First-principles data

Q: What does r²SCAN+rVV10 give for C10H8Au2Br6N2 in C2/c, #15?
A: The average N Bader charge is -1.26 e, the average H Bader charge is 0.11 e, the average Au Bader charge is 0.62 e, the average C Bader charge is 0.22 e and the average Br Bader charge is -0.30 e.

Task: estimate the r2SCAN result for Co2Rh7 in P-31m.
Answer: Bader volume averaged over Co sites 10.4 Å3 and Bader volume averaged over Rh sites 14.1 Å3

Q: What does r²SCAN shifted to the HSE06 gap give for La2SrO4 in Pnma, #62?
A: The index of refraction along a at a wavelength of 589 nm is 2.01, the index of refraction for b-polarized light (589 nm) is 2.04 and the refractive index n in the crystallographic c direction at λ = 589 nm is 2.01.

Task: estimate the r2SCAN result for Y2CuZn3 in Pmm2.
Answer: interband ε2 at 0.5 eV 76, interband ε2 at 0.75 eV 49, interband ε2 at 1 eV 26, interband ε2 at 1.25 eV 21, interband ε2 at 1.5 eV 14 and interband ε2 at 2 eV 9.0

Task: estimate the r2SCAN result for Cs4NaHg3F12 in Im-3m.
Answer: average Cs Bader charge 0.92 e, average Na Bader charge 0.91 e, average Hg Bader charge 1.39 e and average F Bader charge -0.73 e

Task: estimate the r2SCAN result for GaSrGe in P-6m2, #187.
Answer: interband ε2 at 3 eV 10 and interband ε2 at 5 eV 6.4

Q: What does r2SCAN give for IrRhPdS4 in Imma, #74?
A: The Pd-4d N(EF) per eV per Pd atom is 0.97, the Rh-4d N(EF) per eV per Rh atom is 0.46, the Ir-5d N(EF) per eV per Ir atom is 0.62 and the S-3p N(EF) per eV per S atom is 0.46.

Task: estimate the r²SCAN shifted to the HSE06 gap result for Sr2NiHfS5 in Cmc21.
Answer: theoretical absorption edge offset above Eg 0.22 eV, photon energy at which the direct absorption coefficient reaches 10 μm⁻¹ 2.45 eV, α_direct at λ = 589 nm 2.5 per μm and η_max of an ideal 0.5 μm thick solar cell (direct transitions only) 25.0 %

Q: What does r²SCAN+rVV10 give for Bi2OS2 in Ibam, #72?
A: The theoretical spin-orbit-corrected direct band-gap energy is 1.27 eV.
In the lab, Bi2OS2 (P4/nmm) shows an optical gap of 0.99 eV (from a Tauc plot that assumes a direct transition, at an unstated temperature, by diffuse reflectance, on a powder).

Task: estimate the r2SCAN result for Al8Ni4Zr in I4/mmm, #139.
Answer: shear modulus of elasticity 95.0 GPa, elastic modulus (E) 234 GPa, Poisson's ratio 0.23, mass density 5.04 g/cm^3, B 147 GPa and universal anisotropy 0.15

Task: estimate the r²SCAN+rVV10 result for C30H18N6O4S12 in P-1.
Answer: Bader volume averaged over C sites 9.5 Å3, Bader volume averaged over H sites 5.4 Å3, Bader volume averaged over O sites 16.9 Å3, Bader volume averaged over N sites 16.6 Å3 and Bader volume averaged over S sites 24.2 Å3

Task: estimate the r2SCAN result for Ir4La2As3P in P-4m2, #115 (remark: metallic, and in good metals electrons carry most of the heat).
Answer: Pugh's ratio B/G 2.24, longitudinal sound velocity vL 4.75 km/s, S-wave velocity VS 2.51 km/s, Debye sound velocity vD 2.81 km/s, ΘD 317 K and lower limit of lattice thermal conductivity 0.78 W/m·K